Computed values

* MnAg3In2 in P-3m1, no. 164: r2SCAN max. atomic moment 4.15 μB, magnetization 0.00 T, modulus of the electron spin polarization P(E_F) 0.00 %, energetic preference for ferromagnetism over the lowest-lying alternative ordering -7 meV per magnetic atom
* TiNi2Rh in P4/mmm, no. 123: r2SCAN max. atomic moment 0.42 μB, magnetization 0.17 T, modulus of the electron spin polarization P(E_F) 58 %, energetic preference for ferromagnetism over the lowest-lying alternative ordering 23 meV per magnetic atom
* CuMnVO4 in Cmcm, no. 63: r2SCAN+U max. atomic moment 4.22 μB, magnetization 0.00 T, energetic preference for ferromagnetism over the lowest-lying alternative ordering -7 meV per magnetic atom
* BiCu2O4 in I41/a, no. 88: r2SCAN+U+rVV10 max. atomic moment 0.63 μB
* CrSiF6 in P-1, no. 2: r2SCAN+U+rVV10 (remark: the magnetic order is undecided) max. atomic moment 3.18 μB, magnetization 0.52 T, energetic preference for ferromagnetism over the lowest-lying alternative ordering 0.0 meV per magnetic atom
* Cs2Ni5Al2V2O14 in P-1, no. 2: r2SCAN+U+rVV10 max. atomic moment 1.68 μB, magnetization 0.00 T, energetic preference for ferromagnetism over the lowest-lying alternative ordering -31.6 meV per magnetic atom
* Zn10GaTi12N24 in P1, no. 1: r2SCAN (remark: the magnetic order is undecided) max. atomic moment 0.47 μB, magnetization 0.02 T
* NiV3O6 in R-3: r2SCAN max. atomic moment 1.52 μB, magnetization 0.36 T, modulus of the electron spin polarization P(E_F) 100 %, energetic preference for ferromagnetism over the lowest-lying alternative ordering -65 meV per magnetic atom
* Fe2GaV3O12 in P-1, no. 2: r2SCAN+U max. atomic moment 3.99 μB, magnetization 0.00 T, energetic preference for ferromagnetism over the lowest-lying alternative ordering -8 meV per magnetic atom
* Ni6GeO8 in Fm-3m, no. 225: r2SCAN+U max. atomic moment 1.67 μB, magnetization 0.00 T, energetic preference for ferromagnetism over the lowest-lying alternative ordering -98.5 meV per magnetic atom
* UTa3 in Fm-3m, no. 225: r2SCAN+rVV10 max. atomic moment 1.19 μB, magnetization 0.00 T, modulus of the electron spin polarization P(E_F) 0.00 %, energetic preference for ferromagnetism over the lowest-lying alternative ordering -22 meV per magnetic atom
* ScFe3Si2 in P6/mmm, no. 191: r2SCAN max. atomic moment 2.21 μB, magnetization 0.00 T, modulus of the electron spin polarization P(E_F) 0.00 %, energetic preference for ferromagnetism over the lowest-lying alternative ordering -81 meV per magnetic atom
* V3Ga2N2 in P-6m2, no. 187: r2SCAN (remark: the magnetic order is undecided) max. atomic moment 0.71 μB, magnetization 0.00 T, modulus of the electron spin polarization P(E_F) 0.00 %, energetic preference for ferromagnetism over the lowest-lying alternative ordering -3 meV per magnetic atom
* MnTi2O6 in Pnnm: r2SCAN+U max. atomic moment 2.62 μB, magnetization 0.00 T, energetic preference for ferromagnetism over the lowest-lying alternative ordering -2 meV per magnetic atom
* La2AlVO6 in C2/m: r2SCAN+U max. atomic moment 1.49 μB, magnetization 0.00 T, energetic preference for ferromagnetism over the lowest-lying alternative ordering -5 meV per magnetic atom
* NbCo2Zn in Fm-3m: r2SCAN max. atomic moment 1.37 μB, magnetization 0.00 T, modulus of the electron spin polarization P(E_F) 0.00 %, energetic preference for ferromagnetism over the lowest-lying alternative ordering -95 meV per magnetic atom
* Tb5ZrN6 in P63/mmc, no. 194: r2SCAN (remark: 4f moments left out; the magnetic order is undecided) max. atomic moment 0.20 μB, magnetization 0.00 T, modulus of the electron spin polarization P(E_F) 0.00 %, energetic preference for ferromagnetism over the lowest-lying alternative ordering 0.0 meV per magnetic atom
* Cs3W2Si2N8 in P-4m2: r2SCAN (remark: the magnetic order is undecided) max. atomic moment 0.12 μB, magnetization 0.04 T, modulus of the electron spin polarization P(E_F) 36 %
* Ba2CrS4 in Pnma: r2SCAN (remark: the magnetic order is undecided) max. atomic moment 1.76 μB, magnetization 0.12 T, energetic preference for ferromagnetism over the lowest-lying alternative ordering 0.0 meV per magnetic atom
* BaFe3CuAs3 in Pccm, no. 49: r2SCAN max. atomic moment 3.08 μB, magnetization 0.00 T, modulus of the electron spin polarization P(E_F) 0.00 %, energetic preference for ferromagnetism over the lowest-lying alternative ordering -94 meV per magnetic atom
* Pd30Zn4As in Amm2, no. 38: r2SCAN (remark: the magnetic order is undecided) max. atomic moment 0.12 μB, magnetization 0.05 T, modulus of the electron spin polarization P(E_F) 14 %, energetic preference for ferromagnetism over the lowest-lying alternative ordering 0.0 meV per magnetic atom
* Al8Cr7Se20 in C2/m, no. 12: r2SCAN+rVV10 (remark: the magnetic order is undecided) max. atomic moment 3.52 μB, magnetization 0.38 T, modulus of the electron spin polarization P(E_F) 100 %, energetic preference for ferromagnetism over the lowest-lying alternative ordering 0.0 meV per magnetic atom
* Ag2BiCu4O8 in C2/m, no. 12: r2SCAN (remark: the magnetic order is undecided) max. atomic moment 0.52 μB, magnetization 0.05 T, modulus of the electron spin polarization P(E_F) 58 %, energetic preference for ferromagnetism over the lowest-lying alternative ordering -1 meV per magnetic atom
* VMoO5 in Pnma, no. 62: r2SCAN (remark: the magnetic order is undecided) max. atomic moment 0.55 μB, magnetization 0.13 T, energetic preference for ferromagnetism over the lowest-lying alternative ordering 1 meV per magnetic atom [experiment: VMoO5 (P4/n): ordered moment = 0.41 μB (for V, 2 K, neutron powder diffraction)]